Calculated properties

SevenNet-l3i5 (machine-learned potential) gives FeCdGa5 (Ama2) a V/N of 17 A^3/atom.
rSCAN gives Mg2Cd3S5 (I-4m2) a V/N of 24 A^3/atom.
HSE06 predicts that h-TiAl2 (+2.25% isotropic strain within the (100) plane) has a V/N of 16 A^3/atom. Experimentally, unstrained TiAl2 (Cmmm) has a volume of 16.09 Å³/atom (diffraction).
HSE06 predicts that V5C4N (R-3m, rhombohedral) has a V/N of 9 A^3/atom.
SCAN+rVV10 predicts that CGe2Si5 (Pmm2) has a V/N of 18 A^3/atom.
r²SCAN predicts that HgCdSeTe (Fmm2, orthorhombic) has a V/N of 32 A^3/atom.
AM05 predicts that A15 Cr3Ir has a V/N of 12 A^3/atom. In experiments on it, the volume is 12.85 Å³/atom (diffraction).
GGA-PBEsol gives K2MnS2 (Ibam, orthorhombic) (-0.75% [100] uniaxial strain) a V/N of 26 A^3/atom. In the lab, unstrained K2MnS2 (Ibam) shows a volume of 27.06 Å³/atom (diffraction).
HSE12s gives BaIrO2 (Cmcm) (-1% biaxial strain in the (010) plane) a V/N of 17 A^3/atom.
r2SCAN+rVV10 predicts that Mg2C3 (Pnnm, orthorhombic) has a V/N of 12 A^3/atom.
PET-MAD-S 1.6 (machine-learned potential) gives delafossite ScCuO2 (R-3m, rhombohedral) (+1.5% isotropic strain within the (11-20) plane) a V/N of 13 A^3/atom. Experiment gives unstrained ScCuO2 (R-3m) a volume of 12.75 Å³/atom (diffraction).
MACE-MPA-0 (machine-learned potential) predicts that Mg3SiO (Pm-3m, cubic) has a V/N of 15 A^3/atom.
GGA-PBEsol predicts that TaRu (Imma, orthorhombic) has a V/N of 16 A^3/atom. When TaRu (P4/mmm) is measured, the volume is 15.37 Å³/atom (diffraction).
MACE-MPA-0 (machine-learned potential) predicts that Ca2LuPt7P3 (I-4m2, tetragonal) has a V/N of 18 A^3/atom.
Stillinger-Weber (force field) gives Zn5HgSe3Te3 (P3m1, trigonal) (at 1.5 gigapascals) a V/N of 26 A^3/atom.
GGA-PBEsol gives SrPdFeSb2 (F222, orthorhombic) a V/N of 23 A^3/atom.
r²SCAN gives BaIn4As2 (C2/m, monoclinic) a V/N of 29 A^3/atom.
GGA-PBEsol gives CdHg2Zn3Se6 (Pmm2) a V/N of 25 A^3/atom.
r2SCAN+D3(BJ) gives C4H9NO2Se (P-1, triclinic) (-0.5% [010] uniaxial strain) a V/N of 9 A^3/atom.
GGA-PBEsol gives beta-brass (CuZn) (Pm-3m, cubic) (-0.75% isotropic strain within the (111) plane) a V/N of 12 A^3/atom. Measurements on unstrained CuZn (Pm-3m) find a volume of 12.77 Å³/atom (diffraction).
CHGNet 0.3.0 (machine-learned potential) predicts that BaCaCo2O8 (C2, monoclinic) has a V/N of 14 A^3/atom.
r2SCAN+D3(BJ) gives CF4 (Cmc21, orthorhombic) (at 3 gigapascals) a V/N of 10 A^3/atom. Experimentally, CF4 (C2/c) at ambient pressure has a volume of 13.28 Å³/atom (diffraction).
vdW-DF3-opt1 gives Y3NiZn2Al3 (P-62m, hexagonal) (+2% [0001] uniaxial strain) a V/N of 19 A^3/atom.
GGA-PBEsol gives KGaGeO4 (I-4) (I-4 order with 33% unlike pairs) a V/N of 16 A^3/atom.